Simulation summary

HfZr2PdNi3Sb4 (space group Pm), +1.6% biaxial strain in the (001) plane; PBEsol; cell volume per atom: 19.2 Å³/atom
Ba2BiO3F (space group P4/nmm); PBE0; calculated minimum direct energy gap: 2.598 eV
ZnHgGe$_{2}$P$_{3}$As (space group P1); PBEsol; E$_{f}$: -0.08 eV/atom
C$_{2}$F$_{6}$Hg$_{2}$O$_{6}$S$_{2}$ (space group P$\bar{1}$), at 1.5 GPa; HSE06+D3(BJ); lowest q = 0 optical phonon frequency ν$_{opt}$ (minus sign if imaginary): 41.11 cm⁻¹
C$_{20}$H$_{17}$ClN$_{2}$O$_{4}$ (space group P1), at 8 GPa; HSE06+D3; calculated VBM–CBM gap: 3.87 eV
gamma-Si$_{3}$N$_{4}$ (space group Fd$\bar{3}$m), +3% biaxial strain in the (111) plane, other dimensions held; TM; calculated minimum direct energy gap: 2.787 eV [experimental value: unstrained Si3N4 (Fd-3m): band gap 4.85 eV (powder, soft X-ray emission and absorption)]
InN (space group F$\bar{4}$3m), at 5 GPa; TM; cell volume per atom: 15.2 Å³/atom [experimental value: InN (P63mc) at ambient pressure: volume 15.39 Å³/atom (diffraction)]
C$_{18}$H$_{12}$CuS$_{12}$ (space group P$\bar{1}$); PBEsol+DMFT; largest lasting magnetic moment of any d shell in the paramagnetic regime: 0.124 Bohr magnetons; max. d-shell μ$_{inst}$: 0.454 Bohr magnetons
Sn$_{2}$GeS$_{6}$ (space group P$\bar{3}$m1); rev-vdW-DF2; cell volume per atom: 21.9 Å³/atom
Sc$_{3}$Pd$_{2}$Cu (space group P$\bar{3}$m1); MACE-MPA-0 (machine-learned potential); E$_{f}$: -0.69 eV/atom
NbCo$_{4}$Ag$_{5}$ (space group P4/mmm); PBEsol; cell volume per atom: 14.3 Å³/atom
TiV$_{2}$NiSi$_{2}$ (space group R$\bar{3}$m), -1.5% biaxial strain in the (0001) plane; r²SCAN; strain perpendicular to the (0001) plane: 1.466 %
ScIrCoGe (space group F$\bar{4}$3m), on the lattice of ScIrCoSn; r²SCAN; Debye characteristic temperature from elastic data: 257.0 K
Hf2CBi (space group P63/mmc); optPBE-vdW; cell volume per atom: 18.5 Å³/atom
LaCrC$_{2}$ (space group Amm2), at 4 GPa; rSCAN; density of states within about 0.2 eV of the Fermi energy: 0.320 states/eV per atom; ⟨v$_{F}$⟩: 4.021 10⁵ m/s; spin polarization ratio near the Fermi energy: 22.92 %; highest spin magnetic moment among all atomic sites: 1.818 Bohr magnetons
HfCuSi (space group P6$_{3}$/mmc); HSE06 (remark: without LO-TO splitting); top zone-centre optical mode: 384 cm⁻¹
orthorhombic NiGe (space group Pnma), -1% uniaxial strain along [001]; r²SCAN; density of states within about 0.2 eV of the Fermi energy: 0.260 states/eV per atom; strain energy per atom: 0.574 meV/atom; uniaxial stress σ (positive in tension): -1.381 GPa
W$_{6}$Cu$_{7}$ (space group R$\bar{3}$m); EAM (force field) (remark: without LO-TO splitting); top zone-centre optical mode: 362 cm⁻¹
MnGeI4 (space group C2/m); rVV10; G$_{Hill}$: 10.07 GPa; isotropic Young's modulus in the Voigt–Reuss–Hill (VRH) scheme: 25.94 GPa; highest spin magnetic moment among all atomic sites: 4.518 Bohr magnetons; polycrystalline Poisson's ratio ν (Hill average): 0.288
MgGeN$_{2}$ (space group Cm); SevenNet-l3i5+D3(BJ) (machine-learned potential); cell volume per atom: 11.8 Å³/atom
C$_{14}$H$_{18}$Ag$_{2}$Cl$_{4}$N$_{2}$ (space group C2/m), -3% biaxial strain in the (001) plane; rVV10; strain energy per atom: 2.093 meV/atom; average in-plane stress (tensile positive): -1.041 GPa
MoTi$_{3}$S$_{4}$Se$_{4}$ (space group P3m1); SCAN+rVV10; calculated VBM–CBM gap: 0.00 eV
CuFeCl3I (space group P1); PBEsol (remark: not the ground state); net magnetic moment μ: 0.83 μB/atom
LuCoC2 (space group P4/nmm); r2SCAN+rVV10; E$_{f}$: -0.40 eV/atom